hexagonal NbB2 (+2.4% biaxial strain in the (0001) plane, other dimensions held) was studied in DFT-PBEsol, where its N(E) within ~0.2 eV of EF equals 0.337 states/eV per atom, its average electron speed at the Fermi level equals 8.056 10⁵ m/s, its E_strained − E_unstrained equals 22.64 meV atom⁻¹ and its mean in-plane stress σ∥ (positive = tensile) equals 16.11 GPa.

Experiment gives CuCo2S4 (Fd-3m) a volume of 15.14 Å³/atom (diffraction). CuCo2S4 (Fd-3m) was studied in MACE-MPA-0 (machine-learned potential), where its mean atomic volume equals 15.3 Å^3/atom.

Within DFT-PBE, ordered Si0.5Ge2.5P4 (Pm) is found to have a density of 3.257 g/cm3, an average nearest-neighbour interatomic distance of 2.329 angstrom, a cell length a of 9.881 angstrom, a cell length b of 3.801 angstrom, a cell parameter along the c axis of 9.948 angstrom and a β (conventional cell) of 119.3 °.

Experimentally, unstrained Nb2AlC (MAX phase, P63/mmc) has a = 3.1, c = 13.8 Å. Experimentally, unstrained Nb2AlC (P63/mmc) has a density of 6.34 g/cm³ (polycrystal). Within DFT-PBEsol, Nb2AlC MAX phase (+1% biaxial strain in the (11-20) plane) is found to have a cell length a of 3.108 angstrom, a cell parameter along the c axis of 13.98 angstrom, a density of 6.435 g/cm3, an average nearest-neighbour interatomic distance of 2.347 angstrom, a minimum first-shell distance around Nb of 2.169 angstrom and a d_max from Nb to its first coordination shell of 2.181 angstrom.

Within DFT (LDA), NaSb2NbO6 (P4mm) (remark: doubtful: the gap is so narrow that the bands may be inverted) is found to have an electron band mass of 0.52 m0.

Within DFT-PBEsol, HfTi7Si7Ge (Pm) (+4.5% biaxial strain in the (001) plane, other dimensions held) is found to have a N(E) within ~0.4 eV of EF of 0.467 states/eV per atom, an E_strained − E_unstrained of 61.32 meV atom⁻¹ and a mean in-plane stress σ∥ (positive = tensile) of 13.22 GPa.

CrMoO6 (P21/m) (-2.25% biaxial strain in the (001) plane, other dimensions held) was studied in rev-vdW-DF2, where its electron band mass equals 1.30 m0.

Within SevenNet-0 (machine-learned potential), ordered Cd0.5Zn0.5S0.5Se0.5 (P3m1) (-2.4% biaxial strain in the (0001) plane) is found to have a mean atomic volume of 24.1 Å^3/atom.

When PbSnS2 (teallite, Pnma) is measured, the density is 6.5 g/cm³ (298 K, X-ray cell volume). Within DFT-PBE, PbSnS2 (R-3m) is found to have a cell length a of 4.192 angstrom, a cell parameter along the c axis of 20.54 angstrom, a density of 6.216 g/cm3 and an average nearest-neighbour interatomic distance of 2.948 angstrom.

Within DFT (r2SCAN), BeZn2SSe2 (P3m1) is found to have a formation enthalpy of -0.87 eV per atom.

BeZnSeTe (P3m1) (+0.75% biaxial strain in the (0001) plane) was studied in PET-OMat-S (machine-learned potential), where its mean atomic volume equals 23.5 Å^3/atom.

Pb2HfTiO6 (P4/mmm) was studied in DFT (r2SCAN), where its calculated Eg equals 2.00 eV.